Simulation summary

B19 WIr
functional: r2SCAN+rVV10
volume: 14.9 Å³ per atom
experimental value: volume 14.78 Å³/atom (diffraction)